## ordered CdTe₀.₂₅S₀.₇₅ [R3m, no. 160]
HSE06 results
calculated band gap: 0.7 eV

## Mg2Al2Se3S2 [P-3m1]
rev-vdW-DF2 results
calculated band gap: 1.3 eV

## ordered Mg₀.₂₅Hg₀.₇₅Te [P-43m, no. 215]
HSE06 results
calculated band gap: 0.8 eV

## cristobalite-type AsBO₄ [I-4, no. 82]
G0W0 with spin-orbit coupling results
calculated band gap: 8.3 eV

## orthorhombic CaTiO3 [Pnma]
HSE06 results
calculated band gap: 3.9 eV
expt.: band gap = 3.2 eV (powder, 295 K, UV-vis absorption)

## AlTi2O5 [Cmcm]
HSEsol results
calculated band gap: 1.4 eV

## chalcopyrite As₂GeMg
an optimally tuned hybrid with spin-orbit coupling results
calculated band gap: 1.6 eV

## Na5AsSe4Br2 [Amm2]
DD-RSH-CAM with spin-orbit coupling results
calculated band gap: 3.4 eV

## GeTe₄Zr [Cmc2₁, no. 36]
HSE06+D3 results
calculated band gap: 0.6 eV
expt.: optical gap = 0.5 eV (roughly, an indirect gap, at room temperature, from a Tauc plot, on bulk flakes)

## orthorhombic O₃SnSr [Pnma, no. 62]
an optimally tuned hybrid with spin-orbit coupling results
calculated band gap: 4.4 eV
expt.: optical gap = 4.06 eV (perovskite)

## Cu₃NbSe₂Te₂ [Cmm2, no. 35]
HSE06 results
calculated band gap: 1.6 eV

## BiCuO₂ [P2₁/m, no. 11]
HSE06 results
calculated band gap: 1.8 eV

## CdClF [R-3m, no. 166]
HSE06 results
calculated band gap: 4.6 eV

## GeO₅Sc₂ [C2/c, no. 15]
HSE06 results
calculated band gap: 6.2 eV

## AgInMg₂Se₄ [Cm, no. 8]
r2SCAN+rVV10 results
calculated band gap: 0.6 eV

## perovskite GaLuO₃
HSE06 results
calculated band gap: 5.7 eV

## BiRhS [P2₁3, no. 198]
r2SCAN+rVV10 results
calculated band gap: 0.6 eV

## Ba4Bi3O10 [I4/mmm]
r2SCAN results
calculated band gap: 0.0 eV

## AgCd₂InS₄ [Pmn2₁, no. 31]
r2SCAN results
calculated band gap: 1.2 eV

## Na3GeTe3 [P21/c]
r2SCANh results
calculated band gap: 2.2 eV

## CuBSeS [Cc]
DD-RSH-CAM with spin-orbit coupling results
calculated band gap: 2.7 eV

## ordered Mg₀.₅Hg₀.₅Se [P-4m2, no. 115], start: r²SCAN
GW (G0W0@r2SCAN) results
calculated band gap: 1.8 eV

## GeLi₂O₃ [Cmc2₁, no. 36]
HSEsol results
calculated band gap: 5.7 eV
expt.: optical gap = 6.0 eV

## AuPb₄Rb₃ [Pmmn, no. 59]
r2SCAN results
calculated band gap: 0.5 eV

## scheelite-type GeO₄Zr
r2SCAN+rVV10 results
calculated band gap: 4.6 eV

## HP-clinoenstatite MgO₃Si
DD-r2SCANH results
calculated band gap: 8.9 eV
expt.: MgO3Si (enstatite, Pbca): band gap = 8.8 eV (300 K, normal-incidence specular reflectance)

## xenotime-type AsO₄Sc
G0W0 with spin-orbit coupling results
calculated band gap: 6.9 eV

## AsBi₃Te₆ [R3m, no. 160]
r2SCAN+rVV10 results
calculated band gap: 0.5 eV

## O₉Ta₃Y [P2₁/m, no. 11]
G0W0 with spin-orbit coupling results
calculated band gap: 5.2 eV

## ZnIn2SnO6 [R3]
DD-RSH-CAM with spin-orbit coupling results
calculated band gap: 4.1 eV

## CuPS₅Ti [P-1, no. 2]
HSE06 results
calculated band gap: 1.4 eV

## S₃Sr₂Zn [Pnma, no. 62]
DD-r2SCANH with spin-orbit coupling results
calculated band gap: 4.0 eV